Volume, by material and method

C6H22B10Ge2 (P2/c)
- calculated, r²SCAN+rVV10: 9.04 Å³/atom
- lab: 9.99 Å³/atom (298 K, diffraction)

Cs3AuGe4 (Pmmn)
- calculated, DFT (r2SCAN): 36.79 Å³/atom
- calculated, hybrid DFT (HSE06): 37.38 Å³/atom
- calculated, DFT-PBEsol: 35.14 Å³/atom
- calculated, DFT (LDA): 33.28 Å³/atom
- calculated, r²SCAN+D3(BJ)-ATM: 35.97 Å³/atom
- lab: 35.69 Å³/atom (diffraction)

alpha-ZnAl2S4
- calculated, DFT-PBEsol: 17.72 Å³/atom
- calculated, DFT (r2SCAN): 17.95 Å³/atom
- calculated, hybrid DFT (HSE06): 17.97 Å³/atom
- calculated, DFT-PBE: 18.33 Å³/atom
- calculated, DFT (LDA): 17.49 Å³/atom
- lab: 17.88 Å³/atom (diffraction)

V2B3 (Cmcm)
- calculated, DFT-PBE: 8.32 Å³/atom
- calculated, DFT-PBEsol: 8.13 Å³/atom
- calculated, DFT (r2SCAN): 8.23 Å³/atom
- calculated, PET-OMat-S (machine-learned potential): 8.35 Å³/atom
- calculated, hybrid DFT (HSE06): 8.084 Å³/atom
- lab: 8.41 Å³/atom (diffraction)

Rb4Pb9 (P21/m)
- calculated, DFT (r2SCAN): 42.49 Å³/atom
- lab: 40.26 Å³/atom (diffraction)

antifluorite (NH4)2ReBr6
- calculated, r²SCAN+rVV10: 16.2 Å³/atom
- lab: 16.50 Å³/atom (diffraction)

SrSeO4 (P21/c)
- calculated, PBE0: 14.76 Å³/atom
- calculated, MACE-MPA-0 (machine-learned potential): 15.47 Å³/atom
- calculated, DFT-PBE: 15.26 Å³/atom
- calculated, DFT (LDA): 13.72 Å³/atom
- calculated, hybrid DFT (HSE06): 14.79 Å³/atom
- lab: 14.52 Å³/atom (diffraction)

Cs3AlGe2O7 (C2/c)
- calculated, r²SCAN+rVV10: 19.21 Å³/atom
- calculated, DFT (r2SCAN): 19.74 Å³/atom
- lab: 19.47 Å³/atom (diffraction)